Calculated properties

compound; symmetry; system; measured; theory; remark; result
C15 ZrMn2; Fd-3m; -; -; AM05; -; magnetic moment per atom 0.49 μ_B/atom
cubic ordered Mo3Al0.5In0.5; Pm-3; on the lattice of Nb6AlIn; -; DFT (PBE); -; "average nearest-neighbor distance 2.620 Å; ⟨d⟩ from the Mo site to its 14 NNs 3.057 Å"
hexagonal TmMn9Ag2; P63/mmc; -; -; DFT (PBE); -; mean atomic volume 14.2 Å³/atom
TiSi2O6; C222; -; -; MACE-MPA-0 (machine-learned potential); -; lowest zone-center optical phonon frequency (negative if imaginary) -53.32 cm-1
orthorhombic FeCoNi2B2; Fmm2; +1.2% uniaxial strain along [010]; -; DFT (PBEsol); -; "first-shell Co bond distance (max.) 2.659 Å; avg. transverse strain ε_T -0.363 %"
perovskite-type Sc3InB; -; -; volume 18.96 Å³/atom (diffraction); LAK; -; mean atomic volume 21.2 Å³/atom
rhombohedral Zr3CN; R3c; +2% biaxial strain in the (10-10) plane; -; r2SCAN meta-GGA; -; density of states within about 0.2 eV of the Fermi energy 0.695 states/eV per atom
hcp Ir; -; -1% biaxial strain in the (0001) plane; -; r2SCAN meta-GGA; without LO-TO splitting; maximum zone-center phonon frequency (no LO-TO splitting) 197 cm-1
CsCl-type VMn; -; -; -; MS2; without LO-TO splitting; maximum zone-center phonon frequency (no LO-TO splitting) 320 cm-1
cubic La2FeAlO6; Fm-3m; at 5 GPa; -; PBEsol+U; -; largest atomic spin magnetic moment 3.886 μ_B
CaMgZnN2; P2/c; -; -; DFT (PBE); -; "direction-averaged hole mass m_h (harmonic mean) 0.410 m0; VRH shear modulus G 74.55 GPa; Hill-averaged Young's modulus 182.1 GPa; Poisson's ratio (Voigt–Reuss–Hill average) 0.221; longitudinal wave speed c_L in a polycrystal 7.194 km s⁻¹"
GeSb2S4; -; sheet, +0.5% biaxial strain in its plane; -; DFT (PBEsol); -; "average nearest-neighbor distance 2.637 Å; thickness t measured between outermost atomic centres 9.761 Å; d_min(Sb–first shell) 2.641 Å; first-shell Sb bond distance (max.) 2.863 Å"
Sr2HfNbO6; Pmmm; -; -; MACE-MPA-0 (machine-learned potential); without LO-TO splitting; maximum zone-center phonon frequency (no LO-TO splitting) 689 cm-1
trigonal GaB5N5As; P3m1; on the lattice of GaB5N5P; -; rev-vdW-DF2; -; density of states within about 0.4 eV of the Fermi energy 0.279 states/eV per atom
tetragonal CaPbHfTiO6; P-42c; -; -; DFT (PBE); doubtful; average electron effective mass 1.29 m0
orthorhombic TiSi; Cmmm; +2% uniaxial strain along [100]; -; DFT (PBE); -; lowest zone-center optical phonon frequency (negative if imaginary) 148.7 cm-1
monoclinic NaInW2O8; P2/c; P2/c order with 100% unlike pairs; -; MACE-MPA-0 (machine-learned potential); -; total energy minus that of the P2/c configuration in which 0% of pairs are unlike 15.62 meV per atom
orthorhombic Sc2InN3; Immm; +6.75% shear strain between [100] and [010]; -; DFT-LDA; -; lowest zone-center optical phonon frequency (negative if imaginary) 136.0 cm-1
ZnMnF4; P4/mmm; -; -; PBEsol+U; -; magnetic moment per atom 0.83 μ_B/atom
cubic Sc6InSnC2; Fm-3m; +2% uniaxial strain along [110]; -; MACE-MPA-0 (machine-learned potential); -; "elastic strain energy 4.457 meV per atom; uniaxial tensile stress (negative in compression) 3.774 GPa"
hexagonal Pb2SiC; P-6m2; -; -; rev-vdW-DF2; "doubtful: it relaxed to a cell whose proportions differ from the given one's by over 8%; without LO-TO splitting"; maximum zone-center phonon frequency (no LO-TO splitting) 401 cm-1
zinc-blende SiGe; F-43m; -1.5% biaxial strain in the (001) plane; -; PBE0@PBE; -; calculated min. direct gap 3.321 eV
tetragonal YNbO4; P-4m2; -; -; r2SCAN meta-GGA; doubtful; direction-averaged hole mass m_h (harmonic mean) 1.389 m0
half-Heusler MnPdSb; F-43m; -; ordered moment 3.95 μB (half-Heusler, for Mn, spin moment only, XMCD sum rules); r2SCAN meta-GGA; -; "density of states within about 0.2 eV of the Fermi energy 0.300 states/eV per atom; average Fermi velocity 8.600 10⁵ m/s; near-E_F spin polarization 35.62 %; largest atomic spin magnetic moment 4.188 μ_B"
Ge-I; -; -; volume 22.63 Å³/atom (diffraction); DFT (PBE); -; mean atomic volume 23.9 Å³/atom
orthorhombic Ge2BiIn3Se8; C222; -; -; PET-OMAD-S (machine-learned potential); -; mean atomic volume 24.9 Å³/atom
orthorhombic CaBiI; Fmmm; -; -; DFT (PBE); -; ΔH_f -0.86 eV/atom
GeSi9; Imm2; -; -; GFN1-xTB (tight binding); -; mean atomic volume 22.2 Å³/atom
orthorhombic SrCaSi; Pnma; -1% biaxial strain in the (001) plane; -; TPSS; doubtful: the k-points may have missed a band edge, or a crossing of bands; calculated E_gap 0.44 eV
rhombohedral MgAl2ZrO6; R32; -; -; DFT-LDA; -; direction-averaged hole mass m_h (harmonic mean) 0.872 m0
SrPtZn; Ima2; -; -; DFT (PBE); -; "unit cell dimension a 4.704 Å; cell parameter along the b axis 7.885 Å; unit-cell parameter c 7.346 Å; crystallographic density D_x 8.487 g cm⁻³; average nearest-neighbor distance 2.760 Å; d_min(Zn–first shell) 2.568 Å"
cubic Bi2TiAlO6; Fm-3m; -; -; DFT (PBE); -; mean atomic volume 11.7 Å³/atom